Computed values

Calculations on antiperovskite Ca3GeN with r2SCAN (remark: the magnetic order is undecided) yield a highest magnetic moment on any atom of 0.26 Bohr magnetons, a μ0M of 0.05 T and an energy by which FM order is favored over the best competing order of 3 meV per magnetic atom. Calculations on rhombohedral Ca3 Mn1 Ni1 O6 [R-3c, rhombohedral] with r2SCAN yield a highest magnetic moment on any atom of 2.46 Bohr magnetons, a μ0M of 0.00 T and an energy by which FM order is favored over the best competing order of -19 meV per magnetic atom. Experimentally, Ca3 Mn1 Ni1 O6 (R-3c) has an ordered moment of 2.2 μB (for Mn, neutron powder diffraction). With r2SCAN+U+rVV10, we obtain for Sr3Ni2O5 [Immm] a magnetic moment per atom of 0.00 μ_B/atom. Calculations on the (20-1) α-CF4 surface [C2/c, monoclinic] with r2SCAN+rVV10 yield a surface energy σ of 0.10 J/m². Calculations on tetragonal ordered Mg0.2Cd0.8S [I-4, tetragonal] with HSE06 yield a calculated band gap of 2.59 eV. With r2SCAN+rVV10, we obtain for orthorhombic Al2 Ga1 N3 [Cmc21, orthorhombic] a G of 125 GPa and a Young's modulus E of 314 GPa. Calculations on Si2BAs [R3m] with r2SCAN yield a bulk modulus of 106 GPa. With r2SCANh, we obtain for La2SnO5 [Pnma] a magnetic moment per atom of 0.00 μ_B/atom. Calculations on tetragonal As2 Zn1 [I4122, tetragonal] with r2SCAN+rVV10 yield a magnetic moment per atom of 0.00 μ_B/atom. With HSE06, we obtain for orthorhombic La2 S5 Zr1 [Pnma, orthorhombic] (temperature: 300) a κph at 300 K along the most thermally conductive direction, from the BTE at the HSE06 level of 2.70 W/(m K), a mean phonon thermal conductivity κph at 300 K for isotopically pure material (Boltzmann transport, HSE06) of 2.21 W/(m K), a four-phonon scattering fraction for heat-carrying phonons at 300 K (BTE, HSE06) of 9.2 %, a Λ50 at 300 K (phonon BTE, HSE06) of 29.8 nm, a lattice thermal conductivity along the a axis at 300 K from the Boltzmann transport equation with HSE06 of 1.68 W/(m K) and a κph,b (300 K, HSE06 BTE) of 2.70 W/(m K). Calculations on the (11-20) rhombohedral GeSe surface [R3m, rhombohedral] with r2SCAN+D4 yield a surface energy σ of 0.41 J/m². With r2SCAN0, we obtain for monoclinic Ba2 O8 Sn3 [P21/m, monoclinic] an electronic contribution to the dielectric constant of 3.06, a lowest optical phonon frequency ω_opt(Γ) of 41 cm-1 and a max. Gamma-point phonon frequency (incl. LO/TO splitting) of 856 cm-1. Calculations on CuInTeS [I212121] with the Bethe-Salpeter equation for an X-ray absorption spectrum (on r2SCAN's bands) yield a S K-edge XANES first-peak cross section (BSE) of 0.21 Mb. Calculations on the (110) tetragonal Au1 Dy5 Tl4 surface [P4/mmm, tetragonal] with r2SCAN yield a surface energy σ of 0.89 J/m². Calculations on hexagonal Al1 C2 Nb3 [P63/mmc, hexagonal] with rev-vdW-DF2 yield a density of 6.81 g/cm³, an E_hull (compound itself excluded from the hull) of -6 meV/atom and a N(EF) of 0.28 per eV per atom. Calculations on the (111) tetragonal Cu2 Sb2 Sr1 surface [P4/nmm, tetragonal] with r2SCAN+rVV10 yield a surface energy σ of 0.78 J/m².